- InGa3Te2Se2 (P3m1): vdW-DF conduction-band effective mass 0.08 m0
- orthorhombic CdSSe4 (Pmn2_1), +1.6% uniaxial strain parallel to [100]: PBE+D3(BJ) volume 31.3 Å^3/atom
- orthorhombic zirconium titanium niobium nitride (Zr2Ti2NbN5) (Immm), under biaxial strain of +3% in the (100) plane: MACE-MPA-0 (machine-learned potential) volume 11.4 Å^3/atom
- TiCrCN (R3m): DFT-PBE (remark: not the ground state) ΔHf -0.74 eV per atom
- rhombohedral scandium indium gallium oxide (Sc2InGaO6) (R3): DFT-r2SCAN volume 11.4 Å^3/atom
- tetragonal cesium rubidium tantalum oxide (Cs2RbTaO8) (I-42m): DFT (LDA) isotropic shear modulus μ (Hill approximation) 12.95 GPa, VRH-averaged elastic modulus E 35.06 GPa, C11 83.80 GPa, C12 27.84 GPa, C13 21.11 GPa
- trigonal WTaS3Se (P3m1): DFT (LDA) theoretical VBM–CBM gap 0.00 eV
- MnCo4Ni3 (P-4m2): MEAM (force field) (remark: without LO-TO splitting) top zone-centre optical mode 304 1/cm
- tetragonal Fe-Co-Pd-Ni compound Fe5Co2PdNi2 (P4/mmm): DFT-PBEsol theoretical VBM–CBM gap 0.00 eV
- AlBN2, sheet: DFT-r2SCAN IP 5.53 eV
- gamma-H2CdO2: DFT (LDA) theoretical VBM–CBM gap 1.53 eV [expt.: H2CdO2 (P-3m1): band gap = 4.45 eV (nanostructure, 40 nm, optical absorption)]
- trigonal Mo2Se3Te (P3m1), under biaxial strain of +1.2% in the (0001) plane: PBE+D3(BJ) theoretical VBM–CBM gap 0.54 eV [expt.: Mo2Se3Te (alloy, P63/mmc): optical gap = 1.42 eV (1 layer, photoluminescence peak)]